crystal	space group	system	method	calculated minimum direct band gap [eV]	experimental value
K$_2$ClBr	R-3m, No. 166	-	GW (G0W0@PBE)	7.285	-
GeC7	P-43m	-	HSE06@PBE	3.575	-
rutile GeO$_2$	-	+1.5% biaxial strain in the (001) plane	DFT-LDA	1.015	unstrained GeO2 (rutile, P42/mnm): band gap = 4.68 eV (10 K, optical absorption)
LaScAl$_2$O$_6$	R32, No. 155	-	DFT-LDA	3.740	-
LiCu7O4	C2/m	-	HSE06 hybrid DFT	2.436	-
BaSrTi2O6	Cm	-	HSE06 hybrid DFT	3.803	BaSrTi2O6 (alloy, Pm-3m): smallest direct gap = 3.96 eV (film, optical transmittance)
pyrochlore Lu$_2$Ti$_2$O$_7$	-	-3% biaxial strain in the (001) plane, other dimensions held	GGA-PBEsol	2.365	-
Ba$_3$Zr$_2$S$_7$	I4/mmm, No. 139	-	GGA-PBEsol	0.629	Ba3Zr2S7 (P42/mnm): band gap = 1.28 eV (single crystal, 295 K, photoluminescence peak)